Computed values

* Zn4NiAuGa2 (space group P4/mmm), lattice parameters set to Zn4NiCuGa2 values: r²SCAN mean distance to the nearest neighbour 2.491 Å, mean distance from the Au site to its 10 nearest neighbours 2.654 Å
* BaAgAlF6 (space group P312), external pressure of 6 GPa: PBEsol mean electron mass 0.57 electron masses
* CaTlInPbCl6 (space group R3), on the lattice of CaTlInPbBr6: PBEsol hole mass (harmonic mean over directions) 4.732 m_e
* fluorite-type TiH2, -1% [110] uniaxial strain: LDA density of states within about 0.2 eV of the Fermi level 0.449 states/eV per atom, mean Fermi velocity 2.119 10⁵ m/s, energy relative to the unstrained cell -1.401 meV/atom, uniaxial stress, positive in tension 0.411 GPa
* KScC2O6 (space group R-3): MACE-MPA-0+D3(BJ) (machine-learned potential) volume 13 Å³ per atom
* BaCu2O2 (space group I41/amd), +1% [001] uniaxial strain: r²SCAN volume 17 Å³ per atom [measured: unstrained BaCu2O2 (I41/amd): volume = 16.48 Å³/atom (diffraction)]
* C4H12CdI2N4Se4 (space group Fdd2): LDA theoretical band gap 1.9 eV
* UNiBi2 (space group P4/nmm): HSE06 (remark: not the ground state) density of states within about 0.2 eV of the Fermi level 0.456 states/eV per atom, spin polarisation near the Fermi level 29.42 %, largest spin moment on one atom 2.409 μB
* ordered Sn0.8Ge0.2S0.8Se1.2 (space group P3m1), +3.6% [0001] uniaxial strain: HSE06+D3 volume 25 Å³ per atom
* Sn2PbCdSe4 (space group Cmmm): PBEsol energy of formation -0.5 eV per atom
* Al4B2N4AsP (space group Cm): r²SCAN density 3.539 g/cm³, mean distance to the nearest neighbour 1.788 Å, lattice constant a 5.647 Å, lattice constant b 9.221 Å, lattice constant c 5.646 Å, β of the conventional cell 111.5 °
* NaBiPb2O6 (space group C2/m): LDA hole mass (harmonic mean over directions) 2.116 m_e